| Formula | Symmetry | System | Functional | Remark | Result | experimental value |
|---|---|---|---|---|---|---|
| Pt2PbGa2 | P6_3/mmc | - | DFT-r2SCAN | - | volume 19 Å³/atom | - |
| FePd2PtNi4 | Pmmm | - | PET-OMat-S (machine-learned potential) | - | volume 13 Å³/atom | - |
| SnHgZn2S4 | I-42m | - | MACE-MPA-0 (machine-learned potential) | - | volume 25 Å³/atom | - |
| Nb2P3 | Cmcm | - | PET-MAD-S 1.6 (machine-learned potential) | - | bulk modulus 148 GPa | - |
| C5FeO5 | C2/c | - | MGGAC | - | electron effective mass 3.25 m_e | - |
| MoRh5 | Cmmm | - | SevenNet-l3i5 (machine-learned potential) | - | volume 14 Å³/atom | - |
| NbW3S4Se4 | Imm2 | +1% uniaxial strain along [001] | rVV10 | - | volume 21 Å³/atom | - |
| RuCo2Ni2Si10 | R3m | -1.2% uniaxial strain along [0001] | DFT-PBEsol | - | density of states within about 0.4 eV of the Fermi level 0.277 states/eV per atom; energy relative to the unstrained cell 1.008 meV/atom; uniaxial stress, positive in tension -2.235 GPa | - |
| PbGe4 | R-3m | - | PET-OMAD-S (machine-learned potential) | - | volume 26 Å³/atom | - |
| C14H8Fe2N6O4S4 | P-1 | at 4 GPa | rVV10 | doubtful | hole mass (harmonic mean over directions) 2.088 m_e | - |
| Ti3Pt3Ge2Si | Imm2 | -1.6% biaxial strain in the (001) plane | MACE-MPA-0 (machine-learned potential) | - | energy relative to the unstrained cell 5.684 meV/atom; mean in-plane stress, positive in tension -3.217 GPa | - |
| Ti2SSeTe2 | R3m | on the lattice of Mo2SSeTe2 | HSE03+SOC | - | calculated band gap 0.0 eV | - |
| TaMoN2 | Pmm2 | Pmm2 order with 33% unlike pairs | BEEF-vdW | doubtful: it includes the strain energy of another functional's geometry | energy relative to the Pmm2 order with 17% unlike pairs 0.011 meV/atom | - |
| KNaTl2Cl8 | I-4 | -3% uniaxial strain along [100] | DFT-HSE06 | - | calculated smallest direct gap 3.439 eV | - |
| C4H12CuN2O4 | P2_1/c | at 1 GPa | mTASK | doubtful: the run may have ended in a false, metastable or unconverged electronic or spin state | electron effective mass 6.16 m_e | - |
| GaAl4N2P3 | I-4m2 | +1% uniaxial strain along [001], other dimensions held | DFT-HSE06 | - | mean distance to the nearest neighbour 2.127 Å; shortest distance from N to its first shell of neighbours 2.008 Å; longest distance from N to its first shell of neighbours 2.013 Å | - |
| AgPbSeF | P4/nmm | -1% biaxial strain in the (001) plane | DFT-r2SCAN | - | volume 20 Å³/atom | - |
| Be2CuScTe4 | I-42m | - | DFT (LDA) | - | calculated smallest direct gap 1.442 eV | - |
| KNaBeGeF6 | R3 | - | PET-MAD-S 1.6+D3(BJ) (machine-learned potential) | - | elastic constant C44 13.79 GPa; Poisson's ratio (Hill average) 0.332; longitudinal speed of sound in a polycrystal 3.618 km/s; transverse speed of sound in a polycrystal 1.814 km/s; elastic Debye temperature 241.6 K | - |
| Ni4Rh5Cu | P4/mmm | - | DFT-PBEsol | - | lowest optical phonon at the zone centre (negative if imaginary) 64.79 cm⁻¹ | - |
| beta-InSe | - | +2% biaxial strain in the (0001) plane | rev-vdW-DF2 | without LO-TO splitting | highest zone-center phonon 210 cm-1 | unstrained InSe (P63/mmc): highest zone-centre phonon = 227 cm⁻¹ (micro-Raman at room temperature) |
| As4Se2S3 | C2/c | - | MGGAC | - | calculated band gap 1.3 eV | - |
| KCN5O2 | Cc | -1% biaxial strain in the (001) plane | DFT-r2SCAN | - | energy relative to the unstrained cell 0.508 meV/atom; mean in-plane stress, positive in tension -0.328 GPa | - |
| NaTiSe4 | P21/c | +1% biaxial strain in the (010) plane | DFT (LDA) | - | energy relative to the unstrained cell 0.930 meV/atom; mean in-plane stress, positive in tension 0.642 GPa | - |
| Sn5SSe5Te4 | P3m1 | +1% biaxial strain in the (0001) plane | rev-vdW-DF2 | - | density of states within about 0.4 eV of the Fermi level 0.401 states/eV per atom; energy relative to the unstrained cell 1.218 meV/atom; mean in-plane stress, positive in tension 0.731 GPa | - |
| MnPd2In | I4/mmm | - | DFT-PBEsol | - | orbital moment of the most magnetic element 0.017 μB | - |
| ZrMoSn2S8 | C2/m | - | MACE-MPA-0 (machine-learned potential) | without LO-TO splitting | highest zone-center phonon 312 cm-1 | - |
| Ga2SbP | Pmc2_1 | - | DFT-HSE06 | - | density 4.984 g/cm³; mean distance to the nearest neighbour 2.444 Å; lattice constant a 4.085 Å; lattice constant b 7.082 Å; lattice constant c 6.730 Å; mean distance from the Sb site to its 4 nearest neighbours 2.626 Å | - |
| LiCoN | Pmn2_1 | +3% biaxial strain in the (010) plane | DFT-HSE06 | - | calculated band gap 0.0 eV | - |
| Zr3TiSb4 | P3m1 | - | DFT-r2SCAN | - | lattice constant a 4.081 Å; lattice constant c 13.39 Å; density 6.950 g/cm³; mean distance to the nearest neighbour 2.850 Å | - |
| Li2TeCl6 | P-31m | P-31m order with 67% unlike pairs | PET-OMat-S+D3(BJ) (machine-learned potential) | - | volume 23 Å³/atom | - |
| CaGeS2 | Fd-3m | - | DFT-PBEsol | - | bulk modulus 67 GPa | - |